Calculated properties

* β-vanadium pentoxide in P21/m, no. 11, -1.2% biaxial strain parallel to (001): r2SCAN+D3(BJ) calculated energy gap 1.90 eV; vs lab value: unstrained V2O5 (Pmmn): optical gap = 2.31 eV (powder, diffuse reflectance)
* AlZnNi4Zr2 in P-3m1, no. 164: hybrid DFT (HSE06) average volume per atom 14.4 Å^3/atom
* body-centered cubic sulfur hexafluoride, at a pressure of 4 GPa: HSE06+D3 (remark: doubtful: two programs disagree under rVV10) length of lattice vector a 5.456 Å, volumetric change -15.68 %; vs lab value: SF6 (Im-3m) at ambient pressure: a = 5.89 Å (190 K, neutron powder diffraction)
* Al3Ga2P3Sb2 in R3m, no. 160, keeping the Ga2Al3P3As2 lattice: HSE03+SOC (remark: doubtful: the gap is so narrow that the bands may be crossed or inverted) calculated direct gap Eg,dir 0.405 eV